ordered Mg₀.₂Cd₀.₈S₀.₄Te₀.₆ (R3m), zinc-on-cadmium substitution (site 3 of 4), dopant: Zn, 25% / HSE06 / a 4.363 Å / lattice parameter c 53.88 Å / ⟨d⟩ from the doped site to its 4 NNs 2.598 Å / atomic volume change ΔΩ/Ω_0 -3.720 %
scandium silver oxide (ScAgO₂) (P6₃/mmc) / HSE06 / computed band gap 3.6 eV; vs lab value: ScAgO2 (R-3m): optical gap 3.8 eV (powder, diffuse reflectance)
zirconium iron germanide (ZrFe₃Ge₂) (P6₃/mmc), neutral iron self-interstitial, 36-site supercell, all Δμ = 0 relative to the elemental phases / PBEsol / E_form 0.9 eV
magnesium yttrium arsenide (Mg₂YAs₂) (P-3m1), (0001) face, film 13.7 angstroms in thickness / BEEF-vdW / vacuum work function 2.6 eV
InSbTe3 (Pnma), sheet, 3 layers / r2SCAN+rVV10+SOC / m_e* 0.48 mₑ
Ru₂Ir₃Co₂ intermetallic (C2/m), (100) face, film 13.0 angstroms in thickness / r2SCAN / vacuum work function 4.7 eV
Ir2Pt, (010) film, about 12 Å thick, with Co for the outermost Ir / HSE06 / computed band gap 0.0 eV
zirconium niobium ruthenium carbide (ZrNbRuC) (P-6m2), tantalum-on-niobium substitution, 1/8 substitution / r2SCAN+SOC (remark: doubtful: it includes the strain energy of another functional's geometry) / substitution energy -0.2 eV
FeP4, (110) film, about 9 Å thick / mBEEF / EA 4.7 eV
Mg₅In intermetallic (Amm2), (100) face, film 6.5 angstroms in thickness / SevenNet-0 (machine-learned potential) / surface energy per unit area 0.6 J m-2
Sr2Cu2CoO2S2 (I4/mmm) / r2SCAN / DOS near E_F (about ±0.4 eV) 0.135 states/eV per atom / spin polarization around the Fermi energy -68.22 % / maximum site-projected spin moment 2.441 μ_B; vs lab value: ordered moment 3.81 μB (for Co, powder neutron diffraction)
TiV₃ intermetallic (Cmcm), (001) face, film 6.3 angstroms in thickness / HSEsol / computed band gap 0.0 eV